Within PBE+D3(BJ), WPBr in P-6m2 is found to have a cell volume per atom of 17.8 A^3/atom.
GaInO3 in I4/mcm (at 7.5 GPa) was studied in PBEsol, where its cell volume per atom equals 10.4 A^3/atom. As measured, GaInO3 (P63/mmc) at ambient pressure has a volume of 11.42 Å³/atom (diffraction).
Within rigid-ion Morse (force field), TiZrBa2O6 in P4/mmm (-1.5% biaxial strain in the (110) plane) is found to have a cell volume per atom of 13.5 A^3/atom.
Sn3Au5Ni4 in P3m1 was studied in PBEsol, where its cell volume per atom equals 16.0 A^3/atom.
Within BLYP, CdMgS2 in P3m1 (+1.5% uniaxial strain along [11-20]) is found to have a cell volume per atom of 26.1 A^3/atom.
Within MACE-MPA-0 (machine-learned potential), CoPdLa2Si4 in Amm2 is found to have a cell volume per atom of 18.9 A^3/atom.
Na5In3O4 in Cmmm was studied in MACE-MPA-0 (machine-learned potential), where its cell volume per atom equals 17.5 A^3/atom.
Within PBEsol, HfNbO4 in P-4m2 (at 20 GPa) is found to have a cell volume per atom of 9.7 A^3/atom.
Within PBE+U, CsRbMnO3 in Cmce is found to have a cell volume per atom of 22.0 A^3/atom.
Ga2B2PSb3 in R3m was studied in MACE-MPA-0 (machine-learned potential), where its cell volume per atom equals 21.5 A^3/atom.
NiPdFe2B2 in Fmm2 was studied in PET-OMat-S (machine-learned potential), where its cell volume per atom equals 9.7 A^3/atom.
Within PBEsol, Pd5CuP2As2 in Fmm2 (+1.2% biaxial strain in the (010) plane) is found to have a cell volume per atom of 17.6 A^3/atom.